How well do first-principles methods describe NaC3H2O3N3·H2O (P-1)?

Volume: expt.: 9.97 Å³/atom (296 K, diffraction) | calculated: PBE+D3(BJ) 9.868 Å³/atom; r²SCAN+rVV10 9.44 Å³/atom; PET-MAD-S 1.6+D3(BJ) (machine-learned potential) 9.537 Å³/atom
Band gap: expt.: 5.06 eV (optical gap, powder, UV/Vis absorption edge) | calculated: HSE06@PBE 6.23 eV; RPBE+D3 4.68 eV; PBE+D3(BJ) 4.58 eV; r²SCAN+rVV10 5.16 eV; r²SCAN+D3(BJ) 5.07 eV; HSE06 6.09 eV